DFT results

optB86b-vdW gives PdGa [P213] a V/N of 15 Å^3/atom. In the lab, it shows a volume of 14.68 Å³/atom (295 K, diffraction). rVV10 predicts that cubic rubidium hexaiodotellurate has a V/N of 44 Å^3/atom. PBE0 gives tetragonal lanthanum oxychloride [P4/nmm] a V/N of 20 Å^3/atom. In the lab, LaOCl (P4/nmm) shows a volume of 19.47 Å³/atom (293 K, diffraction). HSE06+D3 gives orthorhombic VAgK2S4 [Fddd] a V/N of 24 Å^3/atom. As measured, VAgK2S4 (Fddd) has a volume of 26.18 Å³/atom (diffraction). LAK gives LiSn2As2 [R-3m] a V/N of 26 Å^3/atom. vdW-DF2 gives tetragonal Au2Tm [I4/mmm] a V/N of 23 Å^3/atom. Experiment gives it a volume of 19.69 Å³/atom (diffraction). DFT-r2SCAN predicts that rhombohedral titanium(III) fluoride [R-3c] has a V/N of 14 Å^3/atom. Experimentally, it has a volume of 14.53 Å³/atom (diffraction). r2SCAN+D3 gives L12 IrMn3 [Pm-3m] a V/N of 14 Å^3/atom.